Calculations on Al₂CaAs₂ (space group R-3m) with DFT (LDA) yield a volume of 22.3 Å³ per atom.

Calculations on SnZr₃ (space group Pmmn) with r2SCAN+D3(BJ) yield a volume of 22.0 Å³ per atom. Experimentally, SnZr3 (Pm-3n) has a volume of 22.31 Å³/atom (diffraction).

Calculations on InSiCN (space group P3m1) with WC yield a volume of 12.5 Å³ per atom.

With DFT-PBEsol, we obtain for Al₂K₂Se₃Te (space group C2) a volume of 30.0 Å³ per atom.

With MACE-MPA-0 (machine-learned potential), we obtain for GeS₂ (space group I-42d) a volume of 25.3 Å³ per atom. In experiments on it, the volume is 22.88 Å³/atom (diffraction).

With MS1, we obtain for ZnBa₂As₂ (space group Ibam) a volume of 31.0 Å³ per atom. As measured, it has a volume of 30.14 Å³/atom (200 K, diffraction).

Calculations on AlNi₂ (space group P-62m) with DFT-PBEsol yield a volume of 11.3 Å³ per atom.

With DFT (LDA), we obtain for MgZnO2 (space group P4/mmm) (+3% uniaxial strain along [110]) a volume of 9.3 Å³ per atom.

With DFT (r2SCAN), we obtain for Al₂Cu (space group Cmmm) a volume of 14.2 Å³ per atom. In experiments on Al2Cu (I4/mcm), the volume is 14.96 Å³/atom (diffraction).

Calculations on SnSeS₄ (space group P2/m) (4 GPa) with r2SCAN+rVV10 yield a volume of 20.2 Å³ per atom.

Calculations on Al₃CuAg₂ (space group P3m1) with optB88-vdW yield a volume of 16.3 Å³ per atom.

Calculations on SnHgCu₂SSe₃ (space group Cm) with HISS+SOC yield a volume of 23.6 Å³ per atom.